Experimentally, unstrained Co0.5Mn0.5B (alloy, Pnma) has a saturation moment per atom of 0.4245 μB (VSM). According to revPBE, MnCoB2 (Pmn21, #31) (+1.6% uniaxial strain parallel to [100]) has a magnetic moment per atom of 0.49 μB/atom. At the rev-vdW-DF2 level, SnGe3Se3Te (Pm, #6) shows a lattice parameter along the a axis of 4.429 Å, a cell length b of 4.058 Å, a c lattice constant of 11.47 Å, a D_calc of 5.649 g/cm3, a mean distance to the closest neighbouring atom of 2.632 Å and a lattice parameter β (conventional cell) of 90.85 °. According to GFN1-xTB (tight binding), Ga5P3As2 (R3m) has a C44 of 31.32 GPa, a Voigt-Reuss-Hill Poisson ratio ν_VRH of 0.267, a HV (empirical estimate) of 5.311 GPa, a vL (polycrystal) of 5.098 km/s, a transverse sound velocity vt of the polycrystalline aggregate of 2.873 km/s and a Debye temperature ΘD from the average sound velocity of 334.4 K. At the PET-OMat-S (machine-learned potential) level, W2MnFe (P4/mmm, #123) shows a C44 of 103.5 GPa, a Voigt-Reuss-Hill Poisson ratio ν_VRH of 0.388, a vL (polycrystal) of 4.590 km/s, a transverse sound velocity vt of the polycrystalline aggregate of 1.964 km/s and a Debye temperature ΘD from the average sound velocity of 277.1 K. At the PBE+D3(BJ) level, Ga4Te3Se (P3m1) (+1.5% biaxial strain in the (0001) plane) shows an out-of-plane strain normal to (0001) of -0.922 %. At the DFT-r2SCAN level, Co2NBr (P3m1, #156) shows a N(E) within ~0.2 eV of EF of 0.469 states/eV per atom, an average vF of 2.274 10⁵ m/s, a spin polarization ratio near the Fermi energy of 82.68 % and a maximum atom-resolved spin moment of 1.972 Bohr magnetons. According to DFT-PBE, In3AlNSb3 (Pmm2, #25) (biaxial ε∥ = -1%, (001) plane) has a mean atomic volume of 28.6 Å³/atom. At the PET-OMAD-S (machine-learned potential) level, NbVN2 (P3m1, #156) shows a mean atomic volume of 11.6 Å³/atom. At the revPBE+D3(BJ) level, TlBiI4 (Cmmm, #65) (remark: without LO-TO splitting) shows a top zone-centre optical mode of 125 cm^-1. At the DFT-PBE level, AlTaO4 (Cmmm, #65) shows an orientationally averaged effective hole mass (harmonic average) of 1.711 m_e. At the DFT-PBE level, K2TaNbO6 (Fm-3m, #225) shows a ΔEf of -2.59 eV/atom. According to DFT-PBE, Hf2TiMoSi4 (Pmmm, #47) has a ΔEf of -0.35 eV/atom. According to DFT-PBE, hcp La (P63/mmc) (started as hcp) has a N(E) within ~0.2 eV of EF of 2.035 states/eV per atom, an average vF of 3.260 10⁵ m/s and an energy relative to bcc of -97.55 meV atom⁻¹. According to MACE-MPA-0 (machine-learned potential), ordered Ba0.5Ca0.5F2 (R-3m, #166) (biaxial ε∥ = +0.75%, (11-20) plane) has a mean atomic volume of 17.5 Å³/atom. According to DFT-PBEsol, W2SeS6O3 (Cmmm, #65) has a ΔEf of -0.35 eV/atom. At the RPBE+SOC level, AgAl3 (P4/mmm, #123) shows a N(E) within ~0.2 eV of EF of 0.327 states/eV per atom and an average vF of 10.79 10⁵ m/s. Measurements on CoPt (P4/mmm) find a net moment of 1.2 μB/atom. At the DFT-PBE level, L10 CoPt (P4/mmm, #123) shows a magnetic moment per atom of 1.10 μB/atom. At the DFT-r2SCAN level, RbC8 (P6/mmm) (+2% uniaxial strain along [0001]) shows a N(E) within ~0.2 eV of EF of 0.225 states/eV per atom. At the DFT (LDA) level, WC-type HfS shows a N(E) within ~0.2 eV of EF of 0.076 states/eV per atom. According to DFT-r2SCAN, LiY2Zn8In (Pmmm, #47) has a N(E) within ~0.4 eV of EF of 0.441 states/eV per atom. At the HSE06@PBE level, an isolated sheet of Sn2NBr (uniaxial strain of -0.8% in the sheet plane, transverse to the shortest primitive vector) shows an electron affinity χ of 4.59 eV. According to Stillinger-Weber (force field), ordered Hg0.8Zn0.2Se (R3m, #160) (biaxial ε∥ = +0.5%, (0001) plane) has an energy difference ΔE with respect to the unstrained lattice of 0.394 meV atom⁻¹ and a half-trace of the in-plane stress tensor (compression negative) of 0.469 GPa. According to GFN1-xTB (tight binding), ordered W0.75Mo0.25S2 (P-6m2, #187) (biaxial ε∥ = +3%, (0001) plane) has a mean atomic volume of 18.0 Å³/atom. At the PW91 level, GeSi5N8 (Pm) (remark: doubtful: it includes the strain energy of another functional's geometry) shows a ΔEf of -0.95 eV/atom. At the TPSS level, ordered Cd0.5Zn0.5S (P3m1, #156) shows an electron effective mass of 0.16 m_e. At the SevenNet-l3i5 (machine-learned potential) level, AlNbO4 (Cmmm, #65) shows a ΔEf of -2.68 eV/atom. At the DFT-PBE level, Ca2Co3P4 (I4/mmm, #139) shows a magnetic moment per atom of 0.00 μB/atom. At the r²SCANh level, In2Ga3NAs4 (R3m) shows a theoretical min. direct gap of 0.279 eV. At the PBE+D3(BJ) level, ZnSnO2 (P4/nmm, #129) shows an electron effective mass of 0.38 m_e. At the GW (G₀W₀@PBE) level, ScAlP2 (P3m1) shows a theoretical band gap of 2.55 eV. At the DFT-PBE level, BaPbSn2O6 (P4/mmm, #123) (biaxial ε∥ = -0.8%, (001) plane) shows an energy difference ΔE with respect to the unstrained lattice of 1.847 meV atom⁻¹ and a half-trace of the in-plane stress tensor (compression negative) of -2.348 GPa. At the PBE+D3(BJ) level, FeZnAsCl (Cm) shows a mean atomic volume of 22.2 Å³/atom.